Simulation summary

Q: What does HSE06 give for hexagonal Gd2O3 (space group P-3m1) (+2% biaxial strain in the (0001) plane, other dimensions held)?
A: The largest spin moment on one atom is 6.847 μB.

Q: What does optB88-vdW give for zinc-blende AlP (space group F-43m)?
A: The Poisson's ratio (Hill average) is 0.246, the Vickers hardness (empirical estimate) is 7.619 GPa, the longitudinal speed of sound in a polycrystal is 8.049 km/s, the transverse speed of sound in a polycrystal is 4.674 km/s and the elastic Debye temperature is 561.2 K.
In experiments on it, the microindentation hardness is 5.5 GPa and the Debye temperature is 687 K (300 K).

Q: What does vdW-DF give for rutile titanium dioxide (+1.8% shear strain between [110] and [001]) (remark: without LO-TO splitting)?
A: The highest zone-center phonon is 763 cm⁻¹.
Measurements on unstrained TiO2 (rutile, P42/mnm) find a highest zone-centre phonon of 826 cm⁻¹ (Raman-active B2g mode).

Task: estimate the r2SCAN+rVV10 result for low quartz (silica) (-0.5% biaxial strain in the (0001) plane).
Answer: electron effective mass 0.49 electron masses
Measurements on SiO2 (amorphous) find an electron mass of 0.5 m_e (film, tunnelling effective mass, thermally grown thin oxide, Fowler-Nordheim tunnelling).

Q: What does r2SCAN+D3(BJ) give for AlB4N3As2 (space group Cm) (at 4 GPa)?
A: The volume is 12.1 Å³ per atom.

Q: What does r2SCAN give for lanthanum hexaboride (space group Pm-3m) (+1.5% uniaxial strain along [001])?
A: The density is 4.662 g/cm³, the mean distance to the nearest neighbour is 1.868 Å, the shortest distance from La to its first shell of neighbours is 3.054 Å, the longest distance from La to its first shell of neighbours is 3.072 Å and the mean transverse strain is -0.060 %.
In experiments on unstrained LaB6 (Pm-3m), the density is 4.7 g/cm³.

Task: estimate the HSE06@PBE result for CuPt-ordered GaAlAs2.
Answer: calculated band gap 1.36 eV

Task: estimate the HSE06@PBE result for WMoSe2Te2 (space group P-6m2) (+1% uniaxial strain along [11-20]).
Answer: calculated band gap 1.21 eV

Q: What does PBEsol give for Mg4CdZnO6 (space group P2/m) (at 16 GPa)?
A: The lowest optical phonon at the zone centre (negative if imaginary) is 132.9 cm⁻¹, the mean electronic relative permittivity is 3.772 and the long-wavelength refractive index (mean over directions) is 1.942.

Task: estimate the PBE result for a sheet of TaS2 (+1% biaxial strain in its plane).
Answer: lowest optical phonon at the zone centre (negative if imaginary) 208.1 cm⁻¹

Q: What does rev-vdW-DF2 give for AuInNI (space group R3m)?
A: The formation energy is 0.37 eV per atom.

Q: What does r2SCAN+D3(BJ) give for W2MoS6 (space group P3m1)?
A: The calculated band gap is 0.90 eV.

Q: What does PBEsol give for rock-salt scandium arsenide (remark: without LO-TO splitting)?
A: The highest zone-center phonon is 249 cm⁻¹.

Q: What does GFN1-xTB (tight binding) give for GeSi5N8 (space group Pm) (-1% biaxial strain in the (001) plane)?
A: The calculated smallest direct gap is 4.176 eV.

Task: estimate the AM05 result for YAlN2 (space group R-3m).
Answer: volume 11.4 Å³ per atom

Task: estimate the revPBE result for La3FeAl2O9 (space group P4/mmm) (remark: doubtful: the k-mesh, or the interpolation on it, may be too coarse).
Answer: largest spin moment on one atom 2.195 μB

Task: estimate the MACE-MPA-0+D3(BJ) (machine-learned potential) result for YGaN2 (space group P-4m2).
Answer: lowest optical phonon at the zone centre (negative if imaginary) 151.6 cm⁻¹

Task: estimate the LDA result for rock-salt NaCl (space group Fm-3m) (+1% uniaxial strain along [001]).
Answer: volume 20.9 Å³ per atom
Experiment gives unstrained NaCl (Fm-3m) a volume of 21.99 Å³/atom (293 K, diffraction).

Task: estimate the PBE result for Pt2Ir2SiGe3 (space group Pm).
Answer: mean distance from the Ir site to its 10 nearest neighbours 2.725 Å

Task: estimate the PBEsol+U result for NaLiCo2O4 (space group P2/m) (remark: doubtful).
Answer: hole mass (harmonic mean over directions) 3.107 m_e

Task: estimate the LDA result for Al3B5N8 (space group Pm).
Answer: formation energy -1.21 eV per atom

Task: estimate the PET-OMAD-S (machine-learned potential) result for Ga3N2As (space group I-4m2) (-4.5% biaxial strain in the (100) plane).
Answer: volume 13.9 Å³ per atom

Q: What does RPBE give for TiMo2SnSe8 (space group C2/m)?
A: The density of states within about 0.4 eV of the Fermi level is 0.492 states/eV per atom.

Task: estimate the PBEsol result for AgReO4 (space group I41/a) (+2.4% biaxial strain in the (100) plane).
Answer: volume 13.8 Å³ per atom
Experimentally, unstrained AgReO4 (I41/a) has a volume of 14.18 Å³/atom (297 K, diffraction).

Task: estimate the PBE result for TiGeSi4N8 (space group Pm).
Answer: calculated band gap 2.05 eV

Q: What does HSE06 give for Cs2LiBiBr6 (space group P4/mmm)?
A: The calculated band gap is 1.38 eV.

Q: What does r2SCAN give for Ge2SSe (space group Pm) (+1% biaxial strain in the (001) plane)?
A: The calculated band gap is 1.35 eV.
When unstrained Ge2SSe (alloy, Pnma) is measured, the band gap is 1.38 eV (polarised absorption and photoreflectance).

Task: estimate the r2SCAN result for Ta2W3 (space group Fmmm).
Answer: density 18.28 g/cm³, mean distance to the nearest neighbour 2.751 Å, lattice constant a 3.205 Å, lattice constant b 4.579 Å, lattice constant c 22.61 Å and mean distance from the Ta site to its 8 nearest neighbours 2.792 Å

Q: What does r2SCAN+D3(BJ) give for Sc5SbSe2Te7 (space group P3m1)?
A: The volume is 28.9 Å³ per atom.

Q: What does r2SCAN+rVV10 give for TaVMoO8 (space group P1) (P1 order with 80% unlike pairs) (remark: doubtful: the cells may differ in a second way, such as a distortion that only some of them made, so their differences needn't come from the stated change)?
A: The calculated band gap is 1.67 eV.

Q: What does PET-MAD-S 1.6 (machine-learned potential) give for RbNb2O5 (space group Cmmm) (-0.75% biaxial strain in the (001) plane)?
A: The energy relative to the unstrained cell is 1.771 meV/atom and the mean in-plane stress, positive in tension is -2.990 GPa.

Q: What does r2SCAN give for CoAuC4 (space group R-3m)?
A: The density of states within about 0.2 eV of the Fermi level is 0.383 states/eV per atom.